Calculations on orthorhombic Li2CrO3 (space group Fddd, #70) with r2SCAN+U yield an atomic volume of 8.3 A^3/atom.
Calculations on cubic BaInNb2O6 (space group Fm-3m, #225) with r²SCAN yield an atomic volume of 13.5 A^3/atom.
Calculations on tetragonal CsHgZnF6 (space group P42/mmc, #131) with r²SCAN yield an atomic volume of 16.8 A^3/atom.
Calculations on trigonal Li2Y2MgHfZr3N8 (space group P3m1, #156) with r²SCAN yield an atomic volume of 11.8 A^3/atom.
Calculations on tetragonal NaFeS2 (space group I-42d, #122) with r²SCAN yield an atomic volume of 22.9 A^3/atom. As measured, NaFeS2 (I222) has a volume of 22.84 Å³/atom (diffraction).
With r²SCAN, we obtain for ilmenite-type ZnTiO3 (space group R-3) an atomic volume of 10.3 A^3/atom.
Calculations on rhombohedral Mg3VO2N2 (space group R-3m, #166) with r²SCAN yield an atomic volume of 9.2 A^3/atom.
With r2SCAN+U, we obtain for monoclinic WO3 (space group P21/c, #14) an atomic volume of 13.3 A^3/atom. Measurements on it find a volume of 13.24 Å³/atom (diffraction).
With r²SCAN, we obtain for FeCoNi2 (space group P4/mmm) an atomic volume of 10.8 A^3/atom.
With r²SCAN, we obtain for trigonal Hf3MoAl2 (space group P-3m1, #164) an atomic volume of 18.5 A^3/atom.
With r²SCAN, we obtain for rhombohedral ErLuTe2 (space group R-3m, #166) an atomic volume of 27.8 A^3/atom.
Calculations on tetragonal ordered In2.5Ga0.5Pb2 (space group P4/m, #83) with r²SCAN yield an atomic volume of 27.7 A^3/atom.
Calculations on tetragonal ScTiRu2 (space group P4/mmm, #123) with GGA-PBEsol yield an atomic volume of 15.0 A^3/atom.
With r²SCAN, we obtain for LiMg2Ga4 (space group I4/mmm) an atomic volume of 17.6 A^3/atom.
With r2SCAN+rVV10, we obtain for hexagonal B3AsSe2 (space group P63mc, #186) an atomic volume of 15.4 A^3/atom.
With r2SCAN+rVV10, we obtain for rhombohedral ordered PbAs0.25P0.75 (space group R-3, #148) an atomic volume of 31.9 A^3/atom.
Calculations on orthorhombic Cd2ZnAs6 (space group F222, #22) with r2SCAN+rVV10 yield an atomic volume of 23.6 A^3/atom.
Calculations on η-W6Fe6C with r²SCAN yield an atomic volume of 12.9 A^3/atom. Measurements on it find a volume of 12.56 Å³/atom (diffraction).
With r2SCAN+rVV10, we obtain for rhombohedral Sr2PrY2As4Br (space group R-3m, #166) an atomic volume of 28.0 A^3/atom.
Calculations on trigonal Bi2Ti2O7 (space group P31, #144) with r²SCAN yield an atomic volume of 13.0 A^3/atom.
Calculations on MgMoSeO6 (space group P21212) with r2SCAN+rVV10 yield an atomic volume of 12.3 A^3/atom.
Calculations on orthorhombic Ca3Ta2Nb4O12 (space group Pmm2, #25) with GGA-PBEsol yield an atomic volume of 12.3 A^3/atom.
With r2SCAN+rVV10, we obtain for triclinic Ag4CuI5 (space group P-1, #2) an atomic volume of 31.0 A^3/atom.
With r2SCAN+rVV10, we obtain for hexagonal Zn(NO2)F3 (space group P63/m, #176) an atomic volume of 12.4 A^3/atom.
Calculations on AgScP2S6 (space group P-31c) with HSE06+D3 yield an atomic volume of 20.2 A^3/atom. As measured, AgScP2S6 (P-31c) has a volume of 21.28 Å³/atom (diffraction).
With r2SCAN+rVV10, we obtain for trigonal MgPt2Ga2 (space group P-3m1, #164) an atomic volume of 16.7 A^3/atom.
With r²SCAN, we obtain for cubic Nb5Mo3 (space group Im-3m, #229) an atomic volume of 16.9 A^3/atom.
With HSE06+D3, we obtain for hexagonal WMoSe2S2 (space group P-6m2, #187) an atomic volume of 17.9 A^3/atom.
Calculations on tetragonal NbSiSe (space group P4/nmm, #129) with r²SCAN yield an atomic volume of 19.1 A^3/atom.
With r²SCAN, we obtain for ZnBe5Te6 (space group P3m1) an atomic volume of 23.6 A^3/atom.
Calculations on TlAgPa2N4 (space group P-3m1) with r²SCAN yield an atomic volume of 17.8 A^3/atom.
With r²SCAN, we obtain for tetragonal La3Ti2Ge2Si2N11 (space group P42bc, #106) an atomic volume of 14.0 A^3/atom.